| formula | symmetry | lab value | functional | longitudinal elastic wave velocity [km s⁻¹] | S-wave velocity VS [km s⁻¹] | Debye temperature [K] |
|---|---|---|---|---|---|---|
| zinc-blende InP | F-43m | longitudinal speed of sound 5.13 km/s (zincblende, 300 K), transverse speed of sound 3.1 km/s (zincblende, 300 K), Debye temperature 321 K | BEEF-vdW | 4.66 | 2.59 | 285 |
| LiSn2As2 | R-3m, #166 | - | vdW-DF3-opt2 | 3.42 | 1.91 | 215 |
| Tl-2212 (Tl2Ba2CaCu2O8) | - | Debye temperature 255 K (calorimetric, low-temperature limit) | BEEF-vdW | 4.34 | 2.45 | 324 |
| GdRh | Pm-3m | Debye temperature 198 K (CsCl type, polycrystal, calorimetric, heat pulse calorimetry) | vdW-DF3-opt2 | 3.73 | 1.60 | 198 |
| BaMn2P2 | I4/mmm | Debye temperature 348 K (ThCr2Si2-type tetragonal, single crystal, calorimetric, low-temperature heat capacity) | LAK | 4.53 | 2.60 | 300 |
| Heusler LiPd2Ge | Fm-3m | Debye temperature 244 K (from the heat capacity's T³ term, on a polycrystal) | r2SCAN+rVV10 | 4.58 | 1.97 | 262 |
| CsCl-type TlBr | - | longitudinal speed of sound 2.139 km/s (CsCl type, single crystal, 300 K, Hill average of single-crystal constants, ultrasonic pulse), transverse speed of sound 1.096 km/s (CsCl type, single crystal, 298 K, Hill average of single-crystal constants, ultrasonic pulse), Debye temperature 116 K (cubic, single crystal) | vdW-DF-cx | 2.34 | 1.24 | 133 |
| beta-brass (CuZn) | Pm-3m, #221 | Debye temperature 299 K | LAK | 4.69 | 2.32 | 305 |